ordered Zn₀.₅Cd₀.₅TlF₃ (P4/mmm), at a pressure of 3 GPa / PET-OMAD-S (machine-learned potential) / volume: 15.0 Å³ per atom
ordered GeS₀.₅Se₀.₅ (P4/mmm) / r2SCAN meta-GGA / formation energy: -0.13 eV per atom
RhCo3Ag3Pt (P-4m2) / r2SCAN meta-GGA / reflectance at 589 nm: 66.77 % / refractive index at 589 nm: 2.222 / extinction coefficient at 589 nm: 4.045 / refractive index at 193 nm: 1.171 / extinction coefficient at 193 nm: 1.548
Fe₆GaCd (P4/mmm) / DFT (PBEsol) (remark: without LO-TO splitting) / highest zone-center phonon frequency: 287 cm⁻¹
tetrataenite (NiFe), +1.5% [110] uniaxial strain / r2SCAN meta-GGA / volume: 11.2 Å³ per atom [experiment: unstrained NiFe (P4/mmm): volume 11.49 Å³/atom (diffraction)]
Mn4SiC2As (P-6m2) / DFT-LDA (remark: not the ground state; doubtful) / transverse speed of sound in a polycrystal: 3.186 km/s / elastic Debye temperature: 493.0 K
Zr₂WRu₃Si₃ (Amm2) / r2SCAN meta-GGA / density of states within about 0.2 eV of the Fermi level: 0.542 states/eV per atom
rhombohedral Ba₂BiTaO₆, at a pressure of 4 GPa / G0W0+BSE / reflectance at 589 nm: 17.80 % / refractive index at 589 nm: 2.459
Cs2KCrF6 (Fm-3m) / DFT (PBEsol) / net magnetic moment: 0.30 μB per atom
IrF2I2 (Cmmm) / rVV10 (remark: doubtful: it relaxed to a cell whose proportions differ from the given one's by over 8%) / bulk modulus: 43 GPa
Cs2PbHgCl6 (Fm-3m), -3.6% uniaxial strain along [111] / PET-MAD-S 1.6+D3(BJ) (machine-learned potential) / volume: 32.2 Å³ per atom
LaFe₂Ga (P6₃/mmc) / PBEsol+DMFT / largest lasting moment of a d shell in the paramagnet: 0.977 μB / largest instantaneous moment of a d shell: 1.997 μB / mass enhancement of the quasiparticles: 2.409
Hf6ZnBi2 (P-62m) / DFT (PBEsol) / formation energy: -0.23 eV per atom
Cs₄CdAs₂ (R-3m) / PET-OMAD-S+D3(BJ) (machine-learned potential) / volume: 42.9 Å³ per atom
SrAg3 (Pnma) / SOGGA / volume: 22.4 Å³ per atom
C11b NbSi₂, strained +4.5% in shear between [100] and [001] / HSE03 / density of states within about 0.2 eV of the Fermi level: 0.262 states/eV per atom / mean Fermi velocity: 7.987 10⁵ m/s
SnGe₄Si₇ (Cm), -3% biaxial strain parallel to (010) / GFN1-xTB (tight binding) / energy relative to the unstrained cell: 19.16 meV/atom / mean in-plane stress, positive in tension: -4.142 GPa
Ti₄CoZn₃ (P4/mmm) / r2SCAN+rVV10 / volume: 14.5 Å³ per atom
CdMnTe₂ (R3m) / DFT (PBEsol) (remark: not the ground state) / lowest optical phonon at the zone centre (negative if imaginary): 30.90 cm⁻¹
Pb₇Bi₂ (P-31m) / HSE06 hybrid DFT (remark: doubtful: it includes the strain energy of another functional's geometry) / formation energy: 0.04 eV per atom
Zn3HgS4 (Pmm2) / HSE06 hybrid DFT / theoretical smallest direct gap: 2.255 eV
CaHgZnSi₂ (I-4m2) / HSE06 hybrid DFT / density of states within about 0.2 eV of the Fermi level: 0.163 states/eV per atom
Cs₆OSe₂ (P-3m1), at a pressure of 1 GPa / HSE06 hybrid DFT / lattice constant a: 7.935 Å / lattice constant c: 6.123 Å / density: 4.832 g/cm³ / mean distance to the nearest neighbour: 2.995 Å / shortest distance from Cs to its first shell of neighbours: 2.810 Å / longest distance from Cs to its first shell of neighbours: 2.810 Å
Li₂MgY₃S₆ (C2/m) / r2SCAN-L (remark: doubtful: the cell isn't fully relaxed) / volume: 19.5 Å³ per atom